VHfBaSrO<sub>6</sub> [F-43m] was studied in GGA-PBEsol, where its volume equals 12.7 Å³/atom.

Nb<sub>2</sub>WTaS<sub>8</sub> [P3m1] was studied in rVV10, where its elastic constant C33 equals 58.66 GPa, its elastic constant C44 equals 6.93 GPa and its Poisson's ratio (Hill average) equals 0.298.

ordered In<sub>0.4</sub>Al<sub>0.6</sub>As<sub>0.8</sub>Sb<sub>0.2</sub> [Imm2] was studied in revPBE0, where its calculated smallest direct gap equals 1.944 eV.

Within r²SCAN, Lu2OS2 [P21/c] (at 5 GPa) is found to have a lattice constant a of 7.983 Å, a lattice constant b of 6.679 Å, a lattice constant c of 6.649 Å, a density of 8.185 g/cm³, a mean distance to the nearest neighbour of 2.373 Å and a shortest distance from Lu to its first shell of neighbours of 2.175 Å.

Mg2Si [Pnma] (at 8 GPa) was studied in r²SCAN, where its volume equals 17.5 Å³/atom. Experiment gives Mg2Si (Fm-3m) at ambient pressure a volume of 21.34 Å³/atom (diffraction).

Within r²SCAN, NbHf<sub>3</sub>O<sub>8</sub> [P-4m2] (biaxial ε<sub>∥</sub> = -2.25%, (001) plane) is found to have a volume of 10.5 Å³/atom.

AlV<sub>3</sub> [P4/mmm] was studied in r²SCAN, where its formation energy equals -0.17 eV/atom.

Within GFN1-xTB (tight binding), ordered Si<sub>0.5</sub>Ge<sub>0.375</sub>Sn<sub>0.125</sub> [Pmm2] (biaxial ε<sub>∥</sub> = +4.5%, (010) plane) (remark: without LO-TO splitting) is found to have a highest zone-center phonon frequency of 333 cm-1.

Within SevenNet-l3i5 (machine-learned potential), NaRhCl6 [R-3] is found to have a lowest optical phonon at the zone centre (negative if imaginary) of 43.74 cm⁻¹.

Within PET-OMAD-S (machine-learned potential), RhZrLiGe [F-43m] is found to have a bulk modulus of 140 GPa.

Al<sub>2</sub>Ni [Fm-3m] was studied in GGA-PBEsol, where its elastic constant C44 equals 53.40 GPa, its Poisson's ratio (Hill average) equals 0.302, its longitudinal speed of sound in a polycrystal equals 6.825 km/s, its transverse speed of sound in a polycrystal equals 3.634 km/s and its elastic Debye temperature equals 490.8 K.

Ni<sub>2</sub>CoTi<sub>3</sub>Si<sub>3</sub> [P3m1] was studied in r²SCAN, where its lattice constant a equals 3.793 Å, its lattice constant c equals 10.43 Å, its density equals 5.167 g/cm³ and its mean distance to the nearest neighbour equals 2.352 Å.

Within r2SCAN+D3(BJ), TeBr<sub>3</sub> [Cm] (remark: doubtful) is found to have a hole mass (harmonic mean over directions) of 2.567 m_e.

Within r²SCAN, AlRu<sub>8</sub> [I4/mmm] is found to have a volume of 13.8 Å³/atom.

Within r²SCAN, Co<sub>3</sub>Ru<sub>4</sub>Re [Cmm2] (at a pressure of 1.5 GPa) is found to have a density of states within about 0.2 eV of the Fermi level of 0.871 states/eV per atom, a spin polarisation near the Fermi level of 0.30 % and a largest spin moment on one atom of 1.494 μB.

AlNiPdHf [F-43m] was studied in MS-PBEl, where its volume equals 15.0 Å³/atom.